First-principles data

We ran PBEsol on AuAgNa₂Se₂ (P6̄m2, No. 187) and found that its density of states within about 0.2 eV of the Fermi energy is 0.040 states/eV per atom, its C11 is 92.29 GPa, its C12 is 92.66 GPa, its C13 is 16.45 GPa, its C33 is 28.09 GPa and its C44 is 9.22 GPa.

When CoAl2SO8 (Cmmm) is calculated with MS1, the magnetic moment per atom is 0.08 Bohr magnetons per atom.

We ran PBEsol on GdCsO₂ (P6₃/mmc, No. 194) ((0001)-plane biaxial strain: +3%) and found that its out-of-plane strain ε_⊥ for the (0001) orientation is -1.546 %.

We ran r2SCAN on In₄CuNi₂ (R3̄m, No. 166) and found that its C33 is 102.8 GPa, its C44 is 34.13 GPa, its Hill-averaged Poisson ratio is 0.376, its longitudinal acoustic velocity (polycrystalline average) is 3.826 km/s, its v_t (polycrystal) is 1.704 km/s and its θ_D from elastic constants is 215.5 K.

We ran PET-OMat-S (machine-learned potential) on RhTa (P2₁/m, No. 11) and found that its enthalpy of formation is -0.47 eV per atom.

We ran OFR2 on Al3PAsSb (P3m1) and found that its hole effective mass (harmonic mean over directions) is 0.296 m₀.

When PtSe₂ (Pnnm, No. 58) is calculated with WC, the theoretical bandgap energy is 0.00 eV. Experimentally, PtSe2 (1T, P-3m1) has a band gap of 0.62 eV (film, bilayer, scanning tunneling spectroscopy).

When RuLi₅O₄ (C2/m, No. 12) is calculated with LDA, the magnetic moment per atom is 0.29 Bohr magnetons per atom.

We ran BEEF-vdW on VZr₂S₄Te₂ (Cm, No. 8) (+4.5% shear deformation between [010] and [001]) and found that its magnetic moment per atom is 0.14 Bohr magnetons per atom.

We ran PBEsol on ordered AlAs₀.₈Sb₀.₂ (I4̄, No. 82) and found that its theoretical smallest valence-to-conduction band gap at the same k-point is 1.652 eV.

We ran r2SCAN on TaCaNO₂ (Imma, No. 74) and found that its theoretical bandgap energy is 0.92 eV. In the lab, TaCaNO2 (orthorhombic perovskite, Pnma) shows a band gap of 2.4 eV (powder, diffuse reflectance).

When LuSF (R-3m) is calculated with TASK, the theoretical bandgap energy is 3.63 eV.

We ran HSE06 on ordered Ga₀.₅Al₀.₅P₀.₆₂₅As₀.₃₇₅ (Pmm2, No. 25) (under 4 GPa pressure) and found that its theoretical smallest valence-to-conduction band gap at the same k-point is 2.133 eV and its 50th-percentile optical transition energy is 5.387 eV.

We ran LDA on C10H2F4O2S (P-1) and found that its m_e* is 1.08 m₀.

When VNbWRu3 (P4mm) is calculated with r2SCAN, the a-axis lattice constant is 2.918 Å, the cell parameter along the c axis is 10.38 Å, the mass per unit volume is 11.86 g/cc and the mean nearest-neighbor separation is 2.619 Å.

When Nb2RuIrO8 (Imm2) (+1.5% biaxial strain in the (001) plane) is calculated with HSE06, the magnetic moment per atom is 0.08 Bohr magnetons per atom.

We ran r2SCAN on ordered Ba₀.₅Ca₀.₅Mn₂Sb₂ (Pm, No. 6) (fixed BaCaMn₄Bi₄ cell) and found that its density of states within about 0.2 eV of the Fermi energy is 0.419 states/eV per atom, its spin polarization around the Fermi energy is 20.90 % and its maximum spin magnetic moment on a single atom is 4.417 Bohr magnetons.

We ran LAK on AlW₂TaC₂ (P6₃/mmc, No. 194) (remark: doubtful: it includes the strain energy of another functional's geometry) and found that its enthalpy of formation is -0.18 eV per atom.

When Y6CP2S3 (C2/m) (+3% shear strain between [100] and [010]) is calculated with MACE-MPA-0 (machine-learned potential), the elastic strain energy is 2.940 meV/atom and the shear stress σ_s is 1.485 GPa.

We ran PBEsol on RhAgSi₂ (P2₁/m, No. 11) and found that its density of states within about 0.2 eV of the Fermi energy is 0.274 states/eV per atom, its Voigt–Reuss–Hill shear modulus is 28.10 GPa, its Hill Young's modulus E_H is 78.43 GPa, its Hill-averaged Poisson ratio is 0.395, its longitudinal acoustic velocity (polycrystalline average) is 4.722 km/s and its v_t (polycrystal) is 1.964 km/s.

When Hf₅C₄N (R3̄m, No. 166) is calculated with PET-OMat-S (machine-learned potential), the C44 is 181.2 GPa, the Hill-averaged Poisson ratio is 0.203, the longitudinal acoustic velocity (polycrystalline average) is 6.069 km/s, the v_t (polycrystal) is 3.705 km/s and the θ_D from elastic constants is 526.6 K.

We ran AK13 on GaSF (P3m1, No. 156) (under 1 GPa pressure) and found that its m_e* is 0.40 m₀.

When Fe5Ni7 (Cmmm) is calculated with PBEsol, the lowest optical phonon frequency at Γ (imaginary shown as negative) is 98.58 cm^-1.

When Co2Pd3Pt4 (C2/m) is calculated with PET-OMat-S (machine-learned potential) (remark: without LO-TO splitting), the maximum zone-center phonon frequency (no LO-TO splitting) is 208 cm^-1.